DFT results

crystal & symmetry & system & observed & theory & remark & result \\
\hline
vysotskite (PdS) & P42/m & +2.4% uniaxial strain along [100] & unstrained PdS (P42/m): volume = 17.08 Å³/atom (diffraction) & SevenNet-l3i5 (machine-learned potential) & - & average volume per atom 17.9 Å^3/atom \\
Sr$_2$RhCdN & #123 & - & - & MACE-MPA-0 (machine-learned potential) & - & bulk modulus K 50 GPa \\
B1 yttrium nitride & - & - & volume = 14.65 Å³/atom (diffraction) & revTPSS & - & average volume per atom 14.7 Å^3/atom \\
Ga$_3$PAs$_2$ & #15 & - & - & HSE & - & theoretical band gap E$_g$ 0.00 eV \\
La$_6$InSn$_2$ & #189 & - & - & HSE & - & average volume per atom 33.9 Å^3/atom \\
C$_2$H$_{12}$Ga$_2$N$_2$ & #14 & - & - & r²SCAN+D4 & - & average electron effective mass 1.15 m0 \\
SrCoSb & #194 & fixed SrPdSb cell & - & GGA-PBEsol & - & electronic density of states near the Fermi level (within about 0.2 eV) 1.671 states/eV per atom; spin polarization near E$_F$ -76.09 %; modulus of rigidity (Hill average) 23.31 GPa; Young's modulus E in the Hill approximation 58.13 GPa; C11 78.06 GPa; C12 24.70 GPa \\
ordered In$_{0.5}$Al$_{0.5}$P$_{0.5}$Sb$_{0.5}$ & #115 & - & - & PET-OMAD-S (machine-learned potential) & - & lowest Γ-point phonon frequency excluding acoustic modes (imaginary reported as negative) 48.85 cm-1 \\
C14H12N2O4 & P-1 & at 1.5 GPa & C14H12N2O4 (P-1) at ambient pressure: volume = 9.71 Å³/atom (173 K, diffraction) & rVV10 & doubtful: the cell's symmetry or starting geometry may have kept it from a lower structure & average volume per atom 8.5 Å^3/atom \\
Cs$_2$PdNiH$_6$ & #164 & - & - & BLYP & doubtful: it includes the strain energy of another functional's geometry & enthalpy of formation -0.17 eV/atom \\
SrB$_2$S$_4$ & #87 & - & SrB2S4 (R-3): volume = 21.93 Å³/atom (diffraction) & r²SCAN & - & average volume per atom 19.5 Å^3/atom \\
B11 TiAu & - & (110)-plane biaxial strain: +3% & - & HSE & - & theoretical band gap E$_g$ 0.00 eV \\